Simulation summary

Formula  Space group  measured  Method  Remark  E<sub>form</sub> [eV/atom]
TiSiC2  R3m  -  SevenNet-0 (machine-learned potential)  doubtful: it relaxed to a cell whose proportions differ from the given one's by over 8%  0.22
MoTiN<sub>2</sub>  P-6m2  -  PBEsol  -  -1.13
SrCd<sub>2</sub>Si<sub>2</sub>  I4/mmm  -  optB88-vdW  doubtful: it includes the strain energy of another functional's geometry  -0.18
MgZn<sub>2</sub>O<sub>3</sub>  I-4m2  -  PBE+D4  -  -1.85
ScGaAl<sub>2</sub>N<sub>4</sub>  R3m  -  PET-OMat-S (machine-learned potential)  -  -1.07
B2AsBi  P-4m2  -  PET-MAD-S 1.6 (machine-learned potential)  -  0.44
YAlNAs  P3m1  -  MACE-MPA-0 (machine-learned potential)  -  -1.11
Au<sub>2</sub>CuIn  P-6m2  -  r2SCAN+D3(BJ)  -  0.04
cubic NaO<sub>4</sub>Cl  -  NaO4Cl (Cmcm): formation enthalpy -383.3 kJ/mol, or -0.6621 eV/atom (298.15 K, evaluated thermochemical table)  MACE-MPA-0 (machine-learned potential)  -  -0.64
LiAsCl<sub>6</sub>  R-3  -  PBEsol  -  -0.79
dihafnium silicide  I4/mcm  formation enthalpy -188.3 kJ/mol  PBE  -  -0.81
HfZrTi<sub>2</sub>N<sub>4</sub>  P4/mmm  -  PBEsol  -  -1.86